Simulation summary

DFT (LDA) run on Bi2Sn2Ni3 [C2/m] finished: near-Fermi-level density of states (DOS, window half-width ≈ 0.2 eV) = 0.469 states/eV per atom
DFT-PBEsol run on PtMn4Fe5 [P4/mmm] finished: calculated density = 10.32 g cm⁻³, average distance from each atom to its closest neighbor = 2.420 Å, length of lattice vector a = 2.756 Å, length of lattice vector c = 14.70 Å, average distance from the Mn site to its first coordination shell = 2.485 Å
DFT-PBEsol run on MoFe2B4 [Immm], -1% uniaxial strain along [010] finished: calculated band gap = 0.0 eV
DFT-r2SCAN run on GeBiSb3Se7 [P3m1] finished: calculated lowest direct band-gap energy E_dir = 0.202 eV
DFT-PBEsol run on hexagonal La2O3 [P-3m1], -1% isotropic strain within the (0001) plane (remark: without LO-TO splitting) finished: highest-frequency Γ mode without LO–TO splitting = 441 cm⁻¹; vs lab value: unstrained La2O3 (P-3m1): highest zone-centre phonon = 408 cm⁻¹ (single crystal, Raman spectroscopy)
MACE-MPA-0 (machine-learned potential) run on TiMg2SiO6 [R3], -2.4% uniaxial deformation along [0001] finished: E(ε) − E(0) = 4.680 meV atom⁻¹, applied uniaxial stress (σ > 0 for tension) = -6.416 GPa
PW91 run on Bi2Te2S, nanosheet, +3.6% uniaxial strain along the shortest lattice vector finished: electron band mass = 0.09 m_0
SevenNet-0 (machine-learned potential) run on PbRbCsCl6 [F-43m] finished: bulk modulus B = 8 GPa
DFT-PBE run on InAg [P4/mmm], +2.4% isotropic strain within the (001) plane (remark: without LO-TO splitting) finished: highest-frequency Γ mode without LO–TO splitting = 121 cm⁻¹
PET-MAD-S 1.6 (machine-learned potential) run on wurtzite GaN [P63mc], +2% biaxial strain in the (0001) plane finished: E(ε) − E(0) = 11.49 meV atom⁻¹, mean in-plane stress σ∥ (positive = tensile) = 7.892 GPa
DFT-PBE run on α-quartz SiO2 [P3221], +1.2% biaxial strain in the (0001) plane finished: ε(0) = 5; vs lab value: unstrained SiO2 (quartz, P3121): static permittivity = 4.3 (static)
DFT (LDA) run on InAgTi2 [P4mm] finished: E_f = -0.1 eV/atom